Simulation summary

## MgZnO2 (P4/mmm), ε_biax = +1.5% in the (001) plane
LDA results
volume per atom: 10 A^3/atom

## SnHfSi2O8 (Pm), 44% unlike-species pairs, Pm ordering
r2SCAN results
volume per atom: 10 A^3/atom

## WP (P-6m2)
PBE results
volume per atom: 15 A^3/atom
measured: WP (Pnma): volume 14.39 Å³/atom (diffraction)

## MgCdSeTe (P3m1)
PBEsol results
volume per atom: 31 A^3/atom

## AgPd6AuSn4 (P-3m1), pressure: 1.5 GPa
r2SCAN results
volume per atom: 17 A^3/atom

## Mg2CdIn2SiO8 (Cm), ε_biax = +0.8% in the (001) plane
r2SCAN results
volume per atom: 12 A^3/atom

## BaSrHfTiO6 (Pmmm)
PET-MAD-S 1.6+D3(BJ) (machine-learned potential) results
volume per atom: 13 A^3/atom

## ZnGeN2 (P-6m2), pressure: 0.5 GPa
PBE+D3(BJ) results
volume per atom: 13 A^3/atom
measured: ZnGeN2 (Pna21) at ambient pressure: volume 11.40 Å³/atom (diffraction)

## Au3Sn2Sb2 (Cm)
PBEsol results
volume per atom: 23 A^3/atom

## HfN (P6_3/mmc), initialized in the NiAs-type phase
PBEsol results
volume per atom: 12 A^3/atom
measured: HfN (Fm-3m): volume 11.53 Å³/atom (diffraction)

## CrSi2 (P6422), +2.4% uniaxial strain along [0001]
PET-OMat-S+D3(BJ) (machine-learned potential) results
volume per atom: 12 A^3/atom
measured: unstrained CrSi2 (P6422): volume 12.02 Å³/atom (diffraction)

## PtNiGeSi (P21/m)
r2SCAN results
volume per atom: 14 A^3/atom

## Cs2PdC2 (P-3m1)
PBE+rVV10L results
volume per atom: 29 A^3/atom
measured: volume 29.02 Å³/atom (diffraction)

## La2ScGaO6 (P4/mmm)
MACE-MPA-0 (machine-learned potential) results
volume per atom: 13 A^3/atom

## CoNiCu2 (Pmm2)
PET-OMat-S (machine-learned potential) results
volume per atom: 11 A^3/atom

## PtTe (P63/mmc)
PBE results
volume per atom: 22 A^3/atom
measured: volume 19.93 Å³/atom (diffraction)